Simulation summary

Compound  Symmetry  Case  Functional  Remark  Result  observed
Hf$_6$AlSiC$_4$  P-6m2, #187  -  SCAN  doubtful: it includes the strain energy of another functional's geometry  energy of formation -0.95 eV per atom  -
TaSiC$_2$  R3m, #160  -  PBE  -  volume 12.4 Å³ per atom  -
MoPt2-type VNi$_2$  -  +1% uniaxial strain parallel to [100]  r²SCAN  -  volume 11.1 Å³ per atom  unstrained VNi2 (Immm): volume = 11.57 Å³/atom (diffraction)
indium gallium nitride (In$_3$GaN$_4$)  Pm, #6  -  MACE-MPA-0+D3(BJ) (machine-learned potential)  -  volume 14.6 Å³ per atom  -
lithium copper chloride (LiCuCl$_2$)  R-3m, #166  -  PBE  -  volume 17.1 Å³ per atom  -
MgZnSe2  R3m  -  HSE06@PBE  -  calculated smallest direct gap 2.639 eV  -
cadmium ruthenium oxide (Cd$_2$Ru$_2$O$_7$)  Fd-3m, #227  -  PBEsol  -  volume 11.7 Å³ per atom  -
NiCu  Pm-3m  -  vdW-DF-C09  -  mean Fermi velocity 2.074 10⁵ m/s; largest spin moment on one atom 0.157 μB  -
hafnium tungsten carbide (Hf$_4$WC$_5$)  R-3m, #166  +0.8% uniaxial strain parallel to [0001]  PET-MAD-S 1.6 (machine-learned potential)  -  volume 12.0 Å³ per atom  -
Cd$_2$SSe  P3m1, #156  +0.5% uniaxial strain parallel to [11-20]  PET-MAD-S 1.6 (machine-learned potential)  -  energy relative to the unstrained cell 0.077 meV/atom; uniaxial stress, positive in tension 0.211 GPa  -
niobium molybdenum nitride (Nb$_2$MoN$_3$)  P-6m2, #187  +1.5% uniaxial strain parallel to [1-100]  r²SCAN  -  volume 10.5 Å³ per atom  -
NiAuCu$_2$In$_2$ intermetallic  P3m1, #156  -  SevenNet-0 (machine-learned potential)  -  energy of formation -0.04 eV per atom  -
CdHgSSe  R3m  -3% biaxial strain in the (0001) plane  revPBE  -  lowest optical phonon at the zone centre (negative if imaginary) 20.27 cm⁻¹  -
lead monoselenide  -  sheet  HSE06@PBE  -  electron affinity 3.01 eV  -
A-type Y2O3  P-3m1  -0.5% biaxial strain in the (0001) plane  PBE  -  hole mass (harmonic mean over directions) 0.907 m_e; energy relative to the unstrained cell 0.605 meV/atom; mean in-plane stress, positive in tension -1.420 GPa  -
diindium monoxide  Pn-3m, #224  -  revPBE+D3(BJ)  -  density of states within about 0.2 eV of the Fermi level 0.525 states/eV per atom  -